Computed values

SevenNet-0 (machine-learned potential) predicts that RhNiCuAl3 (Cmcm) (remark: doubtful: it relaxed to a cell whose proportions differ from the given one's by over 8%) has a formation energy from the elements of -0.57 eV/atom.
WC gives AlAs4GaIn2 (R3m) (remark: doubtful: it includes the strain energy of another functional's geometry) a formation energy from the elements of -0.27 eV/atom.
MACE-MPA-0 (machine-learned potential) gives O12Sb4Si3 (I-43d) a K_0 of 33 GPa.
DFT-PBE gives C4Ge2HfSi5 (Pmm2) ((100) biaxial strain, ε_∥ = +1.6%, ε_⊥ = 0) a nearest-neighbor distance averaged over all atoms of 2.080 Å, a min. Ge–1NN distance of 2.328 Å and a first-shell Ge bond distance (max.) of 2.441 Å.
DFT-PBEsol gives GeSi (P3m1) (+1.5% [0001] uniaxial strain, lateral dimensions fixed) a lowest Γ-point phonon frequency excluding acoustic modes (imaginary reported as negative) of 45.58 cm⁻¹.
DFT-PBEsol predicts that Heusler Co2GaMn (Fm-3m) has a density of electronic states g(E) within roughly 0.2 eV on either side of the Fermi level of 0.588 states/eV per atom, a mean Fermi speed of 1.911 10⁵ m/s, a spin polarisation near the Fermi level of 69.58 % and a maximum site-projected spin moment of 2.628 μ_B. In the lab, it shows an ordered moment of 3 μB (L21, for Mn).
HSEsol gives hexagonal gadolinia a maximum site-projected spin moment of 6.851 μ_B.
DFT (r2SCAN) predicts that murdochite-type MnNi6O8 (remark: not the ground state) has a formation energy from the elements of -1.29 eV/atom.
DFT (r2SCAN) gives vacancy-ordered double perovskite cesium chloroplatinate a lowest Γ-point phonon frequency excluding acoustic modes (imaginary reported as negative) of 51.75 cm⁻¹, a mean high-frequency relative permittivity of 2.996, a mean long-wavelength refractive index of 1.731 and a double refraction (n_e − n_o) of 0.000. As measured, it has a refractive index of 1.757 (on a powder).
PW91 gives SiIn (I-4m2) a density of electronic states g(E) within roughly 0.2 eV on either side of the Fermi level of 0.525 states/eV per atom and a mean Fermi speed of 9.901 10⁵ m/s.
PET-OMAD-S (machine-learned potential) predicts that InN2Sc (I-42d) (remark: without LO-TO splitting) has a maximum zone-center phonon frequency (no LO-TO splitting) of 599 cm⁻¹.
Stillinger-Weber (force field) predicts that SeTe5Zn6 (P31m) has a volume of 27.3 A^3/atom.
DFT-PBE predicts that AsBaFZn (P4/nmm) has a single-crystal elastic constant C33 of 67.75 GPa, a single-crystal elastic constant C44 of 19.93 GPa, a VRH Poisson's ratio of 0.292, a polycrystalline longitudinal elastic wave velocity v_l of 3.787 km s⁻¹, a polycrystalline transverse sound velocity of 2.052 km s⁻¹ and a Debye temperature from elastic wave velocities of 243.6 K. In the lab, it shows a Debye temperature of 292 K (polycrystal, calorimetric, T^3 term of the low-temperature specific heat).
DFT (LDA) gives Cd3Se4Zn (Cm) a K_0 of 63 GPa.
DFT-PBEsol gives AlGaNSb (Pmm2) a volume of 18.2 A^3/atom.
PET-OMat-S+D3(BJ) (machine-learned potential) predicts that Ga2PAs (P3m1) (P3m1 order with 17% unlike pairs) has a volume of 21.5 A^3/atom.